cubic BaRaO2 [Fd-3m, #227] by DFT (r2SCAN) → mean atomic volume 22.4 Å^3/atom
NiCuZn [Imm2] by DFT (r2SCAN) → mean atomic volume 11.6 Å^3/atom
rock-salt TlCl [Fm-3m] by hybrid DFT (HSE06) → calculated smallest direct band-gap energy E_g,dir 3.02 eV [expt.: TlCl (CsCl structure, Pm-3m): smallest direct gap 3.41 eV (4.2 K, X6+ to X6-)]
orthorhombic CaGe [Pnma, #62] by DFT (r2SCAN) → formation energy from the elements -0.74 eV per atom
trigonal UBiLaO6 [P3m1, #156], element: O, temperature: 1200, vacancies: 2 by PET-OMat, by classical dynamics → base-10 logarithm of the oxygen tracer diffusivity D* (or its upper bound) at 1200 K and 2% vacancies on the O sublattice, by MD using a universal MLIP -5.63 cm²/s, log₁₀ σ_O (ionic, 1200 K, 2% of O sites vacant, universal-potential MD, value or upper limit) 0.26 S/cm
orthorhombic Pb5Ba3 [Cmcm, #63] by DFT (PBE) → magnetic moment 0.00 μB/atom
CsCl-type caesium bromide by vdW-DF3-opt2 → formation energy from the elements -1.86 eV per atom [expt.: formation enthalpy -395 kJ/mol (298 K)]
tetragonal Ru2BaGe2 (001) [I4/mmm, #139] by DFT (r2SCAN) → E_surf 0.84 J/m^2
ZnTe grown at 700 °C and anion share 0.2 with P and S doping concentrations of 10^17 and 10^17.5 cm⁻³ by VASP (PBEsol with hybrid band edges) (remark: in holes, at the solubility limit) → log10 of the doping limit in cm⁻³ 18.58
tetragonal InZnIO6 [P4_2nm, #102] by HSE06+D3 → calculated energy band gap 2.69 eV
orthorhombic V2LaRbO7 [Amm2, #38] by DFT (r2SCAN) → mean atomic volume 13.4 Å^3/atom
monoclinic AlBe4LiN4 [C2/m, #12] by hybrid DFT (HSE06) → calculated smallest direct band-gap energy E_g,dir 5.42 eV
monoclinic LaCaI5 [P2/m, #10] by r2SCAN+rVV10 → formation energy from the elements -1.72 eV per atom
chalcopyrite-type CuPN2 by DFT (r2SCAN) → G 108 GPa, E 278 GPa
orthorhombic Sn2ZrO6 [Pnnm, #58] by DFT (r2SCAN) → density 6.33 g/cm3, energy of cohesion 5.72 eV per atom
orthorhombic Rh3Ru3Cs2P5 [Imm2, #44] by r2SCAN+rVV10 → mean atomic volume 20.2 Å^3/atom
cubic BaKAs [F-43m, #216] by DFT (r2SCAN) → magnetic moment 0.00 μB/atom
TlPb2F7 [C2/m] by r2SCAN+rVV10 → magnetic moment 0.00 μB/atom
orthorhombic Cu2Tl2SiS4 [Ibam, #72] by r2SCAN+rVV10 → magnetic moment 0.00 μB/atom
Sc3CoC4 [Immm], (110) surface, no spin by DFT (r2SCAN) → E_surf 1.91 J/m^2
K2VO2(PO4) [Cc] by DFT (r2SCAN) → wavenumber of the strongest IR band 990 cm^-1, integrated intensity of the strongest infrared band 1026 km/mol per formula unit, total integrated infrared absorption intensity per unit volume 29.93 km/mol per Å³, ratio of strongest-line to total infrared intensity (I_max/I_tot) 21 %, maximum zone-center phonon frequency without the nonanalytic correction 1184 cm^-1
trigonal YLaSiI [P3m1, #156], face: (0 0 1) by a learned potential, on slabs that it relaxed and DFT didn't → ⟨γ⟩_Wulff (MLIP-relaxed slabs, not DFT-relaxed) 0.71 J/m^2, area fraction of the dominant facet family in the Wulff shape (MLIP-relaxed slabs, no DFT relaxation) 33 %, flatness of the Wulff construction from slabs optimized with a machine-learned interatomic potential and not with DFT 1.79, Wulff shape elongation (MLIP-relaxed slabs, no DFT relaxation) 1, sphericity of the equilibrium crystal shape from slabs relaxed with a machine-learning potential rather than DFT 0.87, {001} contribution to the surface area of the equilibrium crystal shape (ECS), from slabs optimized with an ML potential rather than DFT 31 %
LaS [Pm-3m] by DFT (r2SCAN) → formation energy from the elements -2.12 eV per atom [expt.: LaS (Fm-3m): formation enthalpy -456 kJ/mol, or -2.363 eV/atom (298 K)]
orthorhombic Ca3GeO5 [Pmn2_1, #31] by DFT (r2SCAN) → density 3.49 g/cm3, energy of cohesion 5.56 eV per atom [expt.: Ca3GeO5 (triclinic, P-1): density 3.55 g/cm³]
orthorhombic SrBr2 (strontium dibromide) [Pbca, #61] by r2SCAN+rVV10 → mean atomic volume 33.0 Å^3/atom [expt.: SrBr2 (P4/n): volume 32.22 Å³/atom (diffraction)]
orthorhombic PtW [Pmma, #51], no spin by r2SCAN+rVV10 → density 20.81 g/cm3, energy of cohesion 7.51 eV per atom, total density of states (TDOS) at E_F 0.59 per eV per atom
trigonal BiSrAsO6 [P312, #149] by DFT (r2SCAN) → density 6.06 g/cm3, energy relative to the most stable decomposition products 115 meV atom⁻¹, energy of cohesion 4.35 eV per atom
tetragonal BaAgN (110) [I4/mmm, #139] by r2SCAN+rVV10 → E_surf 0.79 J/m^2
Ge in Si(001) under H at Δμ = −0.38 eV by our DFT code (LDA) → E_surf 0.690 J/m^2, potential for clearing -1.05 eV, distance to the nearest phase transition 0.18 eV
rhombohedral ZrTl2B6O12 (0001) [R-3, #148] by r2SCAN+rVV10 → E_surf 0.29 J/m^2
orthorhombic RhThGe [Pnma, #62] by DFT (r2SCAN) → magnetic moment 0.00 μB/atom
monoclinic Cu2PS3 [C2/m, #12] by DFT (r2SCAN) → calculated energy band gap 1.24 eV